Computed values

| Crystal | Symmetry | Method | Remark | Result | experiment |
|---|---|---|---|---|---|
| Sn | I4/mmm | LDA | doubtful | shear modulus (Hill average) 18.43 GPa; Young's modulus (Hill average) 48.27 GPa; elastic constant C11 61.97 GPa; elastic constant C12 31.56 GPa; elastic constant C13 28.72 GPa; elastic constant C33 80.39 GPa | Sn (β (tetragonal), I41/amd): Young's modulus 44 GPa; Sn (β, I41/amd): shear modulus 18 GPa |
| cubic barium stannate | - | PBEsol | - | shear modulus (Hill average) 92.38 GPa; Young's modulus (Hill average) 221.8 GPa; elastic constant C11 243.5 GPa; elastic constant C12 63.33 GPa; elastic constant C44 93.93 GPa | shear modulus 99.9 GPa (cubic, ceramic), Young's modulus 244 GPa (powder, ultrasonic pulse-echo) |